Calculated properties

Crystal & Space group & Case & Method & Result & experiment \\
\hline
LiAgH2O2 & Pma2 & at 6 GPa & DFT-PBE & electron effective mass 0.62 m0 & - \\
monoclinic ordered InGa$_{0.5}$Al$_{0.5}$O$_{3}$ & Cm & +1% biaxial strain in the (001) plane & MACE-MPA-0 (machine-learned potential) & strain energy 1.456 meV atom⁻¹; mean in-plane stress σ$_{∥}$ (positive = tensile) 1.929 GPa & - \\
Pb4GeSn3 & P2 & +1% uniaxial strain along [001] & DFT-PBEsol & mean atomic volume 36.1 Å^3/atom & - \\
high quartz (O$_{2}$Si) & - & at 6 GPa & DFT-PBEsol & mean atomic volume 13.3 Å^3/atom & O2Si (P6222) at ambient pressure: volume = 13.23 Å³/atom (diffraction) \\
α-CsI$_{3}$Sn & - & +0.8% uniaxial strain along [001] & PW91 & strain energy 0.332 meV atom⁻¹; σ (uniaxial, tension positive) 0.271 GPa & - \\
rhombohedral CNb$_{3}$P$_{3}$Ta & R3m & - & MACE-MPA-0 (machine-learned potential) & B$_{0}$ 160 GPa & - \\
WNb3 & R-3m & - & DFT-PBEsol & mean atomic volume 16.9 Å^3/atom & - \\
monoclinic ordered Ga$_{0.75}$Al$_{0.25}$As & Cm & - & GFN1-xTB (tight binding) & mean atomic volume 23.4 Å^3/atom & - \\
rhombohedral BiCo$_{2}$SbZr$_{2}$ & R3m & - & PET-OMat-S (machine-learned potential) & elastic modulus C$_{44}$ 86.95 GPa & - \\
rhombohedral MgN$_{2}$Si & R3m & - & PET-OMat-S (machine-learned potential) & mean atomic volume 11.1 Å^3/atom & - \\
S$_{3}$Sb$_{2}$ & - & nanosheet, -1.6% uniaxial strain along a shortest lattice vector & PET-OMAD-S (machine-learned potential) & strain energy 1.015 meV atom⁻¹; in-plane uniaxial stress (+ tensile, − compressive) -0.827 N/m & - \\
tetragonal N$_{2}$NbV & P4/mmm & - & revTPSS & average DOS within approximately ±0.2 eV of the Fermi level 0.643 states/eV per atom; mean Fermi speed 4.523 10⁵ m/s; degree of spin polarisation around E$_{F}$ 29.78 %; largest local spin magnetic moment μ$_{spin}$ 1.181 μ_B & - \\
monoclinic Sc$_{5}$Si$_{8}$Zr$_{3}$ & C2 & - & DFT-PBE & E$_{form}$ -0.87 eV per atom & - \\
hcp Co & - & - & DFT-PBEsol & mean atomic volume 10.3 Å^3/atom & volume = 11.07 Å³/atom (diffraction) \\
hexagonal GeSe & P6$_{3}$/mmc & - & DFT (LDA) & average DOS within approximately ±0.2 eV of the Fermi level 0.149 states/eV per atom & - \\
rhombohedral ordered In$_{0.6}$Ga$_{0.4}$P$_{0.4}$As$_{0.6}$ & R3m & - & PBE0 & computed energy gap 1.44 eV & - \\